DFT results

[PBEsol+D3(BJ)] Al₂In₃As₅ in I-4m2, No. 119: atomic volume = 25 Å³/atom
[r2SCAN] CuBaSbSe₃ in P2₁/m, No. 11: lowest ω_opt(Γ) (< 0 if imaginary) = 29.46 1/cm
[PBEsol] MgCa₃PSbI₂ in Pm, No. 6: atomic volume = 30 Å³/atom
[r2SCAN] AlMoB₄ in Immm, No. 71: formation energy per atom = -0.2 eV/atom
[PBEsol] BeO₂ in Pa-3, No. 205: lowest ω_opt(Γ) (< 0 if imaginary) = 368.0 1/cm, ⟨ε_∞⟩ = 3.808, orientationally averaged refractive index in the long-wavelength limit = 1.951, birefringence (n_e − n_o) = 0.000
[PET-MAD-S 1.6 (machine-learned potential)] ZnMoO4 in I41/a: atomic volume = 11 Å³/atom; vs experiment: ZnMoO4 (P-1): volume 14.27 Å³/atom (diffraction)
[PBEsol] FeAuNi in I4mm (remark: without LO-TO splitting): highest phonon wavenumber at q = 0 (without LO–TO splitting) = 254 1/cm
[HSE06] Na3As-type Li₃P: atomic volume = 14 Å³/atom; vs experiment: volume 14.63 Å³/atom (167 K, diffraction)
[r2SCAN+D3(BJ)] AcF₂I in P-3m1, No. 164, -2.4% axial strain along [1-100] at fixed cross-section (remark: without LO-TO splitting): highest phonon wavenumber at q = 0 (without LO–TO splitting) = 353 1/cm
[r2SCAN] Co₄Mn₃Ge₂ in P-3m1, No. 164: transverse sound velocity v_t of the polycrystalline aggregate = 3.113 km s⁻¹, elastic Debye temperature θ_D = 449.9 K
[TASK] Nb5Fe in P4/mmm, +1.6% biaxial strain in the (001) plane: theoretical VBM–CBM gap = 0.0 eV
[PBEsol] AgCuAl2 in Pmm2, on the lattice of AgCuZn2: electrical resistivity at 300 K = 8 μΩ-cm
[r2SCAN+rVV10] CuSiS3 in C2/m: mean Cu-site bond distance (CN = 4) = 2.309 angstrom
[r2SCAN] ZnPb₅S₆ in P-3m1, No. 164: atomic volume = 25 Å³/atom
[rVV10] MoNa₂Br₆ in R-3, No. 148: formation energy per atom = -1.3 eV/atom
[r2SCAN+D3(BJ)] CdHg3O4 in Pm, +1% biaxial strain in the (010) plane (remark: without LO-TO splitting): highest phonon wavenumber at q = 0 (without LO–TO splitting) = 577 1/cm
[TM] V₁₀ZrHf in C2/m, No. 12, +0.8% equibiaxial strain in (001): theoretical VBM–CBM gap = 0.0 eV
[PET-OMat-S (machine-learned potential)] CdNaP in P6₃/mmc, No. 194: atomic volume = 24 Å³/atom
[r2SCAN] SrAgO2 in P4/mmm, +0.8% uniaxial strain along [001] (remark: without LO-TO splitting): highest phonon wavenumber at q = 0 (without LO–TO splitting) = 563 1/cm
[PBEsol] paraelectric Al₂BaO₄, uniaxially strained by -1.5% along [1-100]: atomic volume = 15 Å³/atom; vs experiment: unstrained Al2BaO4 (P6322): volume 14.88 Å³/atom (diffraction)
[HSE06] Fe7Co in Im-3m: atomic volume = 12 Å³/atom
[PBEsol] YScS₃ in R3c, No. 161: elastic stiffness c13 = 58.14 GPa, elastic stiffness c33 = 101.6 GPa, elastic stiffness c44 = 36.19 GPa, Hill-averaged Poisson ratio = 0.339, polycrystalline longitudinal sound velocity = 5.860 km s⁻¹, transverse sound velocity v_t of the polycrystalline aggregate = 2.890 km s⁻¹
[r2SCAN] W₂RuN₃ in R32, No. 155: formation energy per atom = 0.0 eV/atom
[OFR2] RuRh₃ in Pm-3m, No. 221: formation energy per atom = 0.0 eV/atom
[PBEsol+D3(BJ)] RbNaLi2Te2 in P4mm: theoretical lowest direct band-gap energy E_dir = 1.824 eV
[PET-OMat-S (machine-learned potential)] Al₂GaInN₄ in P-42m, No. 111: orientation-averaged phonon thermal conductivity at 300 K = 78.17 W/(m K), lattice thermal conductivity perpendicular to the c axis at 300 K = 84.95 W/(m K), lattice thermal conductivity parallel to c (300 K) = 64.60 W/(m K), lattice thermal conductivity (κ_xx + κ_yy + κ_zz)/3 at 300 K with one isotope per element = 79.71 W/(m K)
[SevenNet-0 (machine-learned potential)] Ga₂ZnBaGe in I-4m2, No. 119: bulk modulus B = 43 GPa
[r2SCAN] Nb₄V₂C₃ in P-3m1, No. 164 (remark: doubtful): density of states N(E) averaged over approximately E_F ± 0.2 eV = 0.402 states/eV per atom
[HSE06] BaS₂ in Immm, No. 71, +2.4% equibiaxial strain in (010) (remark: without LO-TO splitting): highest phonon wavenumber at q = 0 (without LO–TO splitting) = 506 1/cm; vs experiment: BaS2 (C2/c): highest zone-centre phonon 474 cm⁻¹ (nanostructure, Raman)
[r2SCAN] ZrSi₂C₃ in I-4m2, No. 119: atomic volume = 12 Å³/atom
[optB88-vdW+U] CdZn₃Be₂Se₂Te₄ in C2, No. 5, uniaxially strained by +1% along [100]: theoretical VBM–CBM gap = 1.3 eV
[optB86b-vdW+U] InCrLi₂O₄ in C2/m, No. 12: highest spin magnetic moment among all atomic sites = 2.891 μB